DFT results

| Formula | Space group | System | Method | Remark | Result | lab value |
|---|---|---|---|---|---|---|
| MgWO4 | No. 88 | - | PBEsol | - | wavenumber of the lowest-lying optical phonon at the Brillouin zone centre (negative if imaginary) 83.19 1/cm; average high-frequency dielectric constant 4.366; direction-averaged n(0) 2.090; birefringence (n_e − n_o) 0.029 | MgWO4 (P2/c): refractive index = 1.988 (at 633 nm, least principal value, prism coupler) |
| Co4Ti3Al | Im-3m | on the lattice of Co4Ti3Fe | vdW-DF-cx | - | electronic density of states near the Fermi level (within about 0.2 eV) 0.928 states/eV per atom; spin polarization P close to the Fermi level 21.02 %; highest spin magnetic moment among all atomic sites 0.461 μB | - |
| AgBi3O6 | No. 10 | - | PBEsol | - | formation enthalpy -0.96 eV atom⁻¹ | - |
| W5Ru3 | No. 115 | - | PET-MAD-S 1.6 (machine-learned potential) | without LO-TO splitting | highest optical phonon frequency at Γ 244 1/cm | - |
| ZrRuRhZn | Pmmm | - | SevenNet-l3i5 (machine-learned potential) | - | G_VRH 59.70 GPa; Hill Young's modulus E_H 162.1 GPa; isotropic Poisson ratio (VRH) 0.358; isotropic aggregate V_P 5.344 km s⁻¹; transverse sound velocity v_t of the polycrystalline aggregate 2.513 km s⁻¹; Debye temperature from elastic constants 335.4 K | - |
| KB2SbO6 | R-3 | - | r2SCAN+D3(BJ) | - | calculated E_g 4.33 eV | - |
| Ti2CuAl3 | No. 65 | in the unit cell of Ti2PtAl3 | r²SCAN | - | electronic density of states near the Fermi level (within about 0.2 eV) 0.501 states/eV per atom; direction-averaged Drude plasma frequency 3.557 eV; orientationally averaged ρλ figure of merit 17.27 10⁻¹⁶ Ω m² | - |
| CaHgI2 | No. 166 | - | r²SCAN | - | atomic volume 43.4 Å3/atom | - |
| IrPt | No. 51 | - | MACE-MPA-0 (machine-learned potential) | - | atomic volume 15.1 Å3/atom | - |
| Mn2Ge3S2Se3 | No. 160 | at 0.5 GPa | PBEsol | - | atomic volume 19.3 Å3/atom | - |
| MgCdZnS3 | P63mc | - | r²SCAN | - | wavenumber of the lowest-lying optical phonon at the Brillouin zone centre (negative if imaginary) 28.58 1/cm; average κ_L at 300 K 8.958 W/mK; basal-plane (⊥ c) lattice thermal conductivity at T = 300 K 10.29 W/mK; c-axis κ_lat at 300 K 6.291 W/mK; Tr(κ_L)/3 at 300 K with zero isotopic mass variance 9.279 W/mK | - |
| Rb3K3TeS2Se3 | No. 146 | - | HSE06 | - | calculated E_g 1.80 eV | - |
| YAlF6 | No. 225 | biaxially strained by +3% in the (001) plane | PBEsol | - | wavenumber of the lowest-lying optical phonon at the Brillouin zone centre (negative if imaginary) 69.22 1/cm; average high-frequency dielectric constant 1.956; direction-averaged n(0) 1.399; birefringence (n_e − n_o) -0.005 | - |
| YAsO4 | No. 88 | in the unit cell of ScAsO4 | evGW@r2SCAN | - | calculated E_g 8.58 eV | - |
| LuPtP | P-6m2 | - | r2SCAN+SOC | - | electronic density of states near the Fermi level (within about 0.2 eV) 0.333 states/eV per atom; average Fermi velocity 6.281 10⁵ m/s | - |
| MgCd2ZnTe4 | R3m | - | TASK | - | hole effective mass (harmonic mean over directions) 0.359 m_e | - |
| Ca2AuCu3 | No. 8 | - | r2SCAN+SOC | - | electronic density of states near the Fermi level (within about 0.2 eV) 0.365 states/eV per atom | - |
| Mn2GeS4 | I-42m | on the lattice of Mn2GeSe4 | TASK | - | net magnetic moment μ 0.00 μB per atom | - |
| WMn2Pt | No. 123 | - | HSE06 | - | net magnetic moment μ 1.12 μB per atom | - |
| CdAl4P4Te | No. 160 | +2% uniaxial deformation along [11-20], cell otherwise fixed | SevenNet-0 (machine-learned potential) | - | strain energy 3.203 meV/atom; σ (uniaxial, tension positive) 2.220 GPa | - |
| Fe4SiGe3 | No. 229 | - | RPA@r2SCAN | - | formation energy referenced to the Pm-3m phases of FeSi and FeGe 13.01 meV/atom | - |
| ZnHfN2 | No. 156 | at 5 GPa | r²SCAN | - | atomic volume 11.7 Å3/atom | - |
| Ca3PIBr2 | No. 123 | - | rMS-RPBEl | - | hole effective mass (harmonic mean over directions) 0.480 m_e | - |
| Cs4ClBr3 | No. 221 | - | optB88-vdW | - | atomic volume 45.8 Å3/atom | - |
| FeTiF6 | No. 2 | - | PBEsol+DMFT | not the ground state | highest long-lived on-site d-electron moment in the paramagnetic (PM) phase 3.888 μB; maximum instantaneous local moment of a d shell 3.903 μB | - |
| MgSe2 | No. 58 | - | r²SCAN | - | density ρ 4.362 g cm⁻³; mean nearest-neighbour distance 2.486 Å; lattice parameter a 5.244 Å; unit-cell edge length b 6.481 Å; lattice parameter c 4.082 Å; mean bond length between the Se site and its 4 nearest neighbours 2.636 Å | - |
| MgZn2AsClI2 | No. 6 | - | r²SCAN | - | electron effective mass 0.24 m_e | - |
| SrLiAuGeS2Se2 | No. 1 | - | PBEsol | doubtful: the cell and its end members may not have kept one structure | formation energy referenced to the C2 phases of SrLi2GeS2Se2 and SrAu2GeS2Se2 19.98 meV/atom | - |
| Pt3Ag2Cu | No. 164 | - | r²SCAN | - | lattice parameter a 2.769 Å; lattice parameter c 13.74 Å; density ρ 15.73 g cm⁻³; mean nearest-neighbour distance 2.697 Å; minimum distance from Pt to its nearest neighbors 2.624 Å; distance from Pt to its farthest first-shell neighbor 2.886 Å | - |
| Ba2Zn2SiPb | No. 187 | +0.75% [1-100]/[11-20] shear strain | r²SCAN | - | mean nearest-neighbour distance 2.933 Å; minimum distance from Si to its nearest neighbors 2.625 Å; distance from Si to its farthest first-shell neighbor 2.656 Å | - |
| CsRb3Na4Se2Te2 | No. 107 | - | LDA | - | hole effective mass (harmonic mean over directions) 0.894 m_e | - |
| CaLaNb2O6 | R32 | - | r²SCAN | - | atomic volume 12.8 Å3/atom | - |